Computed values

Experimentally, unstrained FeSi (cubic FeSi (B20), P213) has a smallest direct gap of 0.07 eV (single crystal, 7 K, spectroscopic ellipsometry). With PBEsol, we obtain for naquite (FeSi) (+1% biaxial strain in the (111) plane) (remark: doubtful: the gap is so narrow that the bands may be crossed or inverted) a calculated smallest direct gap of 0.142 eV.
With PBE, we obtain for O3Te [R-3c] (at 15 GPa) (remark: doubtful) a calculated smallest direct gap of 1.680 eV.
Calculations on Ag2BaTe4Zr [Cmm2] (at 4 GPa) with HSE06@PBE yield a calculated smallest direct gap of 1.686 eV.
With HSE06@PBE, we obtain for CsO [Immm] (+3% uniaxial strain along [001], other dimensions held) a calculated smallest direct gap of 3.442 eV.
Calculations on a sheet of Mo2Se3Te with rSCAN yield a calculated smallest direct gap of 1.396 eV.
Calculations on AgCu3O2 [R-3m] with GW (G0W0 from PBE) yield a calculated smallest direct gap of 1.483 eV.
Calculations on Ga6Se7 [P21/m] (at 2 GPa) with PBEsol0 (remark: doubtful) yield a calculated smallest direct gap of 1.096 eV.
As measured, O2Sn (Pbcn) has a band gap of 3.74 eV (film, optical transmission). Calculations on scrutinyite-type O2Sn with HSE03 yield a calculated smallest direct gap of 2.832 eV.
Experimentally, unstrained HfO2 (monoclinic, P21/c) has a smallest direct gap of 5.61 eV (powder, 300 K, diffuse reflectance). Calculations on HfO2 [P42/nmc] (-3% biaxial strain in the (001) plane, other dimensions held) with PBEsol yield a calculated smallest direct gap of 4.672 eV.
In the lab, SnS1.25Se0.75 (alloy, P-3m1) shows an optical gap of 1.71 eV (300 K, piezoreflectance). With PBE0@PBE, we obtain for S5Se3Sn4 [Cm] a calculated smallest direct gap of 1.888 eV.
In the lab, unstrained GaInO4Zn (R-3m) shows a band gap of 3.5 eV (single crystal). With RPBE, we obtain for GaInO4Zn [R3m] (+1.5% biaxial strain in the (0001) plane, other dimensions held) a calculated smallest direct gap of 1.192 eV.
With HSE06@PBE, we obtain for HgS2Zn [P63mc] (at 3 GPa) a calculated smallest direct gap of 1.457 eV.